CoNi4Cu3 (P2/m) (+1% biaxial strain in the (001) plane) was studied in WC, where its magnetization M equals 0.43 μB per atom. Within bond-order (force field), ZnTe (P63mc) (started as P63mc (form 1)) is found to have an average volume per atom of 27.4 Å^3/atom. In the lab, ZnTe (F-43m) shows a volume of 28.22 Å³/atom (diffraction). rhombohedral NdHI₂ (R3m, rhombohedral) was studied in mTASK (remark: not the ground state), where its magnetization M equals 0.75 μB per atom. Within HSE06@PBE, orthorhombic Li₅PS₄Cl₂ (Amm2, orthorhombic) is found to have a calculated E_gap of 3.80 eV. ZrTiIr4Cu2 (P4/mmm) (at 6 GPa) was studied in DFT (PBEsol), where its average volume per atom equals 13.8 Å^3/atom. orthorhombic BiBa₂Li₂Sb (Imma, orthorhombic) (-2% biaxial strain in the (001) plane) was studied in hybrid DFT (HSE06), where its length of lattice vector a equals 6.910 Å, its b-axis lattice constant equals 6.909 Å, its c equals 15.57 Å, its theoretical density equals 5.533 g cm⁻³, its average distance from each atom to its closest neighbor equals 3.106 Å and its shortest Bi nearest-neighbour distance equals 2.965 Å. anatase-type zirconium dioxide (I4₁/amd, tetragonal) was studied in DFT (PBEsol) (remark: doubtful), where its directional harmonic mean hole mass ⟨1/m_h*⟩⁻¹ equals 1.184 m_e. monoclinic WPbS₂Se₂ (C2/m, monoclinic) was studied in DFT (r2SCAN) (remark: doubtful: it includes the strain energy of another functional's geometry), where its formation energy from the elements equals -0.35 eV per atom. cubic V₂RbCsN₄ (F4̄3m, cubic) (-2.4% biaxial strain in the (001) plane) was studied in DFT (r2SCAN), where its calculated E_gap equals 0.74 eV. Within rev-vdW-DF2, NbPt3S8 (P-3m1) (+3.6% biaxial strain in the (0001) plane, other dimensions held) is found to have an electronic density of states near the Fermi level (within about 0.4 eV) of 0.260 states/eV per atom, an E_strained − E_unstrained of 32.49 meV per atom and an average in-plane stress (σ_xx + σ_yy)/2 (tensile > 0) of 7.299 GPa. orthorhombic ScCuBe₂Te₄ (Aem2, orthorhombic) was studied in DFT (PBEsol) (remark: doubtful), where its directional harmonic mean hole mass ⟨1/m_h*⟩⁻¹ equals 0.891 m_e. Within PET-OMat-S (machine-learned potential), UCoAl (P-62m) (+2.25% biaxial strain in the (0001) plane) is found to have an E_strained − E_unstrained of 6.391 meV per atom and an average in-plane stress (σ_xx + σ_yy)/2 (tensile > 0) of 2.606 GPa. Within DFT-LDA, tetragonal AgH₄WNTe₄ (I4̄, tetragonal) is found to have a formation energy from the elements of -0.16 eV per atom. rhombohedral Ge₃Bi₂Se₂Te₄ (R3m, rhombohedral) was studied in DFT-LDA, where its electronic density of states near the Fermi level (within about 0.4 eV) equals 0.221 states/eV per atom. trigonal Al₄Cu₅Co (P3m1, trigonal) was studied in hybrid DFT (HSE06), where its calculated E_gap equals 0.00 eV. Within PET-OMat-S (machine-learned potential), Ti2MoSn (P42/mmc) is found to have a max. Γ phonon freq. (computed cell) of 324.6 cm^-1. Li2BaGeO4 (I-42m) was studied in MACE-MPA-0 (machine-learned potential) (remark: without LO-TO splitting), where its maximum zone-center phonon frequency (no LO-TO splitting) equals 673 cm^-1. orthorhombic Ag₂Cs₄AsSb (Amm2, orthorhombic) was studied in PET-OMat-S (machine-learned potential), where its bulk elastic modulus equals 14 GPa. Within TM, orthorhombic Sn₄AuPd₅ (Immm, orthorhombic) is found to have an electronic density of states near the Fermi level (within about 0.2 eV) of 0.385 states/eV per atom. Within r2SCAN+D3(BJ), Ti5S4Se6 (C2/m) (C2/m order with 23% unlike pairs) is found to have a theoretical density of 4.490 g cm⁻³, an average distance from each atom to its closest neighbor of 2.478 Å, a length of lattice vector a of 13.33 Å, a b-axis lattice constant of 3.479 Å, a c of 13.42 Å and a β angle of the conventional unit cell of 91.05 deg. tetragonal Ga₂Ru (P4/mmm, tetragonal) was studied in DFT (r2SCAN), where its formation energy from the elements equals -0.26 eV per atom. In the lab, Ga2Ru (Fddd) shows a formation enthalpy of -123 kJ/mol, or -0.4249 eV/atom (powder, high-temperature direct synthesis calorimetry). rhombohedral AuPd (R3̄m, rhombohedral) was studied in EAM (force field), where its average volume per atom equals 15.8 Å^3/atom. Within DFT (r2SCAN), hexagonal MoMgF₆ (P6₃/mmc, hexagonal) is found to have a magnetization M of 0.25 μB per atom. hexagonal Pd₂RuMg₃Ge₃ (P6̄2m, hexagonal) was studied in DFT (r2SCAN), where its electronic density of states near the Fermi level (within about 0.2 eV) equals 0.426 states/eV per atom. Within WC, orthorhombic Bi₂S₂Se (Immm, orthorhombic) is found to have a directional harmonic mean hole mass ⟨1/m_h*⟩⁻¹ of 0.215 m_e. Within HLE16, rhombohedral CdIn₂S₄ (cadmium indium sulfide) (R3̄m, rhombohedral) (on the lattice of CdBi2S4) is found to have a m_e* of 0.48 m_e. Measurements on unstrained CdIn2S4 (Fd-3m) find an electron mass of 0.18 m_e. monoclinic CBr₃F₃Ge (C2/m, monoclinic) was studied in HSE06+D3, where its shortest C nearest-neighbour distance equals 1.341 Å and its distance from carbon to the furthest atom in its first coordination sphere equals 1.347 Å. Within EV93, trigonal SnHf₄S₅Se₅ (P3m1, trigonal) is found to have a m_e* of 0.56 m_e. Within PET-OMat-S (machine-learned potential), tetragonal Bi₂PtPdTm₂ (P4̄m2, tetragonal) is found to have an average volume per atom of 24.9 Å^3/atom. tetragonal In₂Mg (I4/mmm, tetragonal) (+3% uniaxial strain along [110]) was studied in DFT (PBEsol), where its electronic density of states near the Fermi level (within about 0.2 eV) equals 0.440 states/eV per atom, its mean Fermi speed equals 11.18 10⁵ m/s, its E_strained − E_unstrained equals 0.839 meV per atom and its longitudinal stress in uniaxial tension (+) or compression (−) equals 0.708 GPa. Within HSE06+D3, triclinic C₂₈H₃₀O₂S₂ (P1̄, triclinic) is found to have a length of lattice vector a of 4.999 Å, a b-axis lattice constant of 7.998 Å, a c of 15.20 Å, a theoretical density of 1.305 g cm⁻³, an average distance from each atom to its closest neighbor of 1.166 Å and a shortest O nearest-neighbour distance of 1.216 Å. Measurements on it find a = 5.118, b = 7.873, c = 15.815 Å (single crystal, 293 K, single-crystal X-ray diffraction, on the paper's own axes). GaBPAs (R3m) (-1.2% biaxial strain in the (0001) plane) was studied in DFT (r2SCAN), where its lowest optical phonon frequency at Γ (imaginary shown as negative) equals 106.9 cm^-1.